DFT results

DFT (r2SCAN) run on (102) AlGaAg2Te4 surface in I-42m finished: ionisation energy = 5.44 eV
hybrid DFT (HSE06) run on Al2Ge2O7 in C2/c finished: lattice thermal conductivity along the most conductive direction at 300 K from the Boltzmann transport equation with HSE06 = 13.49 W m-1 K-1
r2SCAN+rVV10 run on Ga2As2HBr in R3m finished: net magnetization = 0.00 μB/atom
DFT (r2SCAN) run on CoV6Si in Pm-3 finished: net magnetization = 0.00 μB/atom
DD-r2SCANH with spin-orbit coupling run on ZnMg2As2 in Fdd2 finished: calculated energy band gap = 0.76 eV
DFT (r2SCAN) run on La8Sn4O3 in P4mm (remark: the magnetic order is undecided) finished: largest atomic magnetic moment = 0.07 μB, volume magnetization μ_0M = 0.03 T, abs(P(E_F)) = 22 %
DFT (r2SCAN) run on SrLaAuTe3 in Pnma finished: bulk modulus B_0 = 36 GPa
r2SCAN+rVV10 run on (001) InLaTe surface in P4/nmm finished: work function φ = 3.76 eV
DFT (r2SCAN) run on BiLa3O7 in Cmcm finished: r2SCAN-BTE κ_l ∥ a at 300 K = 2.38 W m-1 K-1, κ_L along b at 300 K (r2SCAN, phonon BTE) = 3.00 W m-1 K-1, lattice contribution to the c-axis thermal conductivity at 300 K from Boltzmann transport theory at the r2SCAN level = 4.30 W m-1 K-1, Λ_50 at 300 K (phonon BTE, r2SCAN) = 35.4 nm, isotopically pure average lattice thermal conductivity at 300 K (r2SCAN, BTE) = 3.23 W m-1 K-1, r2SCAN BTE 4ph share of heat-carrying phonon scattering at T = 300 K = 15.6 %
r2SCAN+rVV10 run on GaHg2Te3I in Cm, temperature: 300 finished: lattice contribution to the c-axis thermal conductivity at 300 K from Boltzmann transport theory at the r2SCAN level = 0.68 W m-1 K-1
hybrid DFT (HSE06) run on Li2TaNbO6 in R3 finished: cell volume per atom = 10.5 Å³/atom
r2SCAN+U+rVV10 run on ZrMnKF7 in C2/m (remark: the magnetic order is undecided) finished: largest atomic magnetic moment = 4.27 μB, volume magnetization μ_0M = 0.00 T, energy by which FM order is favored over the best competing order = 0.0 meV per magnetic atom
r2SCAN+U run on Cu2AgSr3O6 in Cmcm, gap: own, wavelength: 589, thickness: 50 finished: calculated offset of the absorption edge above E_g = 0.06 eV, calculated Kane energy E_P of the lowest direct interband transition = 0.00 eV, n at 589 nm = 0.83, refractive-index anisotropy at 589 nm = 2.583
DFT (r2SCAN) run on Sc4As3Se in Cmmm finished: bulk modulus B_0 = 91 GPa
r2SCAN+rVV10 run on ScCuS2 in P3m1 finished: cell volume per atom = 17.9 Å³/atom [experiment: volume = 18.40 Å³/atom (diffraction)]
DFT (r2SCAN) run on Ta3Zr8SbO26 in C2 finished: cell volume per atom = 10.8 Å³/atom
strained cells' levels (r2SCAN, without spin-orbit coupling) run on PtRh3Y3LaSbTe3 in R3m finished: deformation potential constant for holes = 2.1 eV
DFT (r2SCAN) run on AgIr2HfMg2 in P4/mmm finished: ħω_p (r²SCAN) = 4.12 eV, phonon contribution to the resistivity at 77 K (Ziman formula, r2SCAN meta-GGA) = 1.65 μΩ·cm, r2SCAN Drude scattering time τ at 300 K = 31.1 fs, phonon-limited (1/ρ)(dρ/dT) at T = 300 K from r2SCAN = 0.358 % per K, maximum-to-minimum directional resistivity ratio from the r²SCAN functional = 1.49, lowest principal value of ρ_e-ph at 300 K from the r2SCAN functional = 8.27 μΩ·cm
DFT (r2SCAN) run on Ag3Mn in Pm-3m finished: ρ_0λ = 10.3 10⁻¹⁶ Ω m², resistivity–mean free path product along the most favorable axis = 10.3 10⁻¹⁶ Ω m², ρλ figure of merit along the least favorable axis = 10.3 10⁻¹⁶ Ω m², current spin polarization (I_maj − I_min)/(I_maj + I_min) = 0.00 %
the Boltzmann equation for a metal (r2SCAN, scaled by Ziman's formula, with PBEsol's spin-orbit correction) run on MoWNbTa in F-43m, spin-orbit: if heavy finished: r2SCAN Ziman electron-phonon resistivity at 77 K, SOC-corrected where applicable = 0.69 μΩ·cm
strained cells' levels (r2SCAN, without spin-orbit coupling) run on As2Te2Se in P21/c, temperature: 600, bands: hse06, carriers: electrons, doping: 19 finished: CBM deformation potential E_def = 0.8 eV
DFT (r2SCAN) run on Co4W2Ti2CaNaGeAs5 in Pm, temperature: 300 finished: κ_L along the highest-κ direction at 300 K (r2SCAN, BTE) = 11.26 W m-1 K-1, isotopically pure average lattice thermal conductivity at 300 K (r2SCAN, BTE) = 8.08 W m-1 K-1, r2SCAN BTE 4ph share of heat-carrying phonon scattering at T = 300 K = 3.6 %, Λ_50 at 300 K (phonon BTE, r2SCAN) = 40.8 nm, r2SCAN-BTE κ_l ∥ a at 300 K = 10.44 W m-1 K-1, κ_L along b at 300 K (r2SCAN, phonon BTE) = 11.26 W m-1 K-1
at 0 K, r2SCAN+rVV10 run on AlGaSe3 in R3m finished: maximum clamped Pockels coefficient r^S = 9.11 pm/V, max. n³r^S = 153.3 pm/V, clamped (n³r/ε)_max with ε along the field = 20.22 pm/V
PBE0 run on Ti3Mg2O8 in P-1 finished: ε(0) = 24.0